## VB$_{2}$O$_{4}$F in P3$_{2}$
r²SCAN results
magnetic moment per atom: 0.2 μB per atom

## Na$_{2}$LiCrF$_{6}$ in Fm$\bar{3}$m
PBE+U results
magnetic moment per atom: 0.3 μB per atom

## NiCu in P-6m2
GGA-PBEsol results
magnetic moment per atom: 0.1 μB per atom

## Mg$_{2}$CdV$_{2}$O$_{8}$ in P2$_{1}$/c
r²SCAN results
magnetic moment per atom: 0.0 μB per atom

## FePtNi$_{2}$ in Pmmm, +1.6% equibiaxial strain in (001), other strain components zero
GGA-PBEsol results
magnetic moment per atom: 1.1 μB per atom

## Mo$_{5}$MnRu$_{10}$B$_{4}$ in P4/m
GGA-PBE results
magnetic moment per atom: 0.2 μB per atom

## ScMnCo in Amm2, biaxial ε$_{∥}$ = -2%, (100) plane
GGA-PBE results
magnetic moment per atom: 0.3 μB per atom

## Fe3MnPtNi in P4mm, -0.75% biaxial strain in the (001) plane
GGA-PBEsol results
remark: doubtful
magnetic moment per atom: 1.0 μB per atom

## MnFeNi$_{6}$ in P4/mmm, biaxial ε$_{∥}$ = +2.4%, (110) plane
GGA-PBEsol results
magnetic moment per atom: 1.3 μB per atom

## CrFeO$_{3}$ in R3c, biaxial ε$_{∥}$ = +1%, (0001) plane
LDA+U results
magnetic moment per atom: 0.0 μB per atom

## tetragonal La$_{2}$CoO$_{4}$ in I4/mmm, uniaxial [100] strain of +2%
GGA-PBE results
remark: doubtful
magnetic moment per atom: 0.3 μB per atom

## Mn$_{2}$TaNbO$_{7}$ in Cmc2$_{1}$
PBE+U results
magnetic moment per atom: 0.0 μB per atom

## Na$_{8}$Ag$_{6}$Ni$_{2}$O$_{9}$ in P$\bar{3}$
r²SCAN results
magnetic moment per atom: 0.2 μB per atom

## Mn$_{5}$S$_{8}$ in C2/m
GGA-PBE results
magnetic moment per atom: 0.2 μB per atom

## PdPt$_{4}$Ni$_{3}$ in P4mm
r²SCAN results
magnetic moment per atom: 0.5 μB per atom

## Ba$_{2}$Mn$_{3}$As$_{2}$O$_{2}$ in I$\bar{4}$m2, -3% uniaxial deformation along [110], cell otherwise fixed
revPBE results
magnetic moment per atom: 0.5 μB per atom

## Fe$_{3}$GeS$_{4}$O in P$\bar{6}$m2, using the V$_{3}$GeS$_{4}$O cell parameters
GGA-PBE results
magnetic moment per atom: 1.3 μB per atom

## NiBrI, nanosheet, using the NiClI cell parameters
GGA-PBE results
magnetic moment per atom: 0.7 μB per atom

## Cs$_{4}$CdNi$_{3}$F$_{12}$ in R$\bar{3}$m, biaxial ε$_{∥}$ = +3.6%, (0001) plane
LAK results
magnetic moment per atom: 0.3 μB per atom

## Sr$_{4}$MoFe$_{3}$O$_{12}$ in P4/mmm
MS2 results
magnetic moment per atom: 0.2 μB per atom

## Ru4RhCo3 in Pmm2, -1% biaxial strain in the (001) plane
GGA-PBEsol results
remark: doubtful
magnetic moment per atom: 0.3 μB per atom

## Eu$_{2}$STe in P4/mmm
r²SCAN results
magnetic moment per atom: 3.5 μB per atom

## Mn$_{2}$IrCo in C2/m
r²SCAN results
remark: not the ground state
magnetic moment per atom: 1.8 μB per atom

## FeCoNi in P3m1, uniaxial [0001] strain of -3%
GGA-PBE results
magnetic moment per atom: 1.6 μB per atom
measured: unstrained Fe0.3333Co0.3333Ni0.3333 (alloy, Fm-3m): saturation moment per atom = 1.7 μB (5 K, SQUID magnetometry)